Simulation summary

β-carborundum, (001) biaxial strain, ε = +0.5%; GGA-PBEsol; elastic strain energy: 0.668 meV per atom; average in-plane stress (σxx + σyy)/2 (tensile > 0): 2.112 GPa
Zn3CdS4 [P3m1], (0001) biaxial strain, ε = -1%; GGA-PBEsol; lattice strain Δd/d0 of the (0001) planes: 0.692 %
CuAsCl4 [C2/m]; DFT-LDA (remark: without LO-TO splitting); highest-frequency Γ mode without LO–TO splitting: 292 cm-1
MoZrN2 [P-3m1], (0001) biaxial strain, ε = -4.5%; PET-OMAD-S (machine-learned potential); V/N: 10.1 Å³ per atom
wurtzite mercury(II) selenide; CHGNet 0.3.0 (machine-learned potential); V/N: 30.8 Å³ per atom [measured: HgSe (F-43m): volume 28.15 Å³/atom (diffraction)]
SnSi4Ge5 [Cm], uniaxially strained by -1.5% along [010]; GGA-PBEsol; V/N: 22.3 Å³ per atom
CuSc [Pm-3m], keeping the ScAg lattice; GGA-PBE; c44: 29.46 GPa; Voigt-Reuss-Hill Poisson ratio ν_VRH: 0.222; longitudinal wave speed cL in a polycrystal: 4.236 km/s; aggregate shear-wave velocity VS: 2.533 km/s; ΘD (elastic): 305.9 K
HfZr3O8 [Pmm2], +1% biaxial strain in the (010) plane; GGA-PBE; longest Hf bond length in the first coordination shell: 2.075 angstrom; lattice strain Δd/d0 of the (010) planes: -0.785 %
AlB3N2P2 [Pmm2]; PBE+D3(BJ); me*: 0.50 m₀
MoWO6 [P4/mmm], pressure: 10 GPa; DFT-LDA (remark: doubtful); mean density of states in a window of roughly ±0.2 eV centred on EF: 0.081 states/eV per atom
AlB3N4 [Pm], -2% uniaxial strain along [100]; GFN1-xTB (tight binding); elastic strain energy: 3.814 meV per atom; uniaxial normal stress (compression negative): -7.505 GPa
AlGaP2 [P3m1]; r2SCAN meta-GGA; V/N: 20.4 Å³ per atom